CaF2-type nickel disilicide(110) surface, no spin by DFT-r2SCAN -> electron work function 4.61 eV; vs experiment: NiSi2 (Fm-3m): work function 5.03 eV
K2Ti4O9 in C2/m by DD-r²SCANH -> calculated bandgap energy 5.80 eV; vs experiment: band gap 3.54 eV (optical absorption edge)
rhombohedral Co3Ge2(01-12) surface in No. 166 by DFT-r2SCAN -> surface energy 1.43 J/m2
CoBe3 in I4/mmm, (101) surface by DFT-r2SCAN -> electron work function 4.18 eV
orthorhombic RhRu6Ta5(011) surface in No. 71 by DFT-PBEsol -> electron work function 4.36 eV
triclinic La2Ca3SrSb2O12 in No. 1 by DFT-HSE06 -> calculated bandgap energy 5.77 eV
rhombohedral Mo2VTi2 in No. 166 by DFT-r2SCAN -> formation energy per atom -0.07 eV atom⁻¹
orthorhombic Ru2CeB(001) surface in No. 62 by RPBE (remark: on (001), next to B, Ce and Ru, at a higher saddle than the lowest, with the bond at 1.74 Å) -> RPBE transition-state energy for N2 dissociation 1.384 eV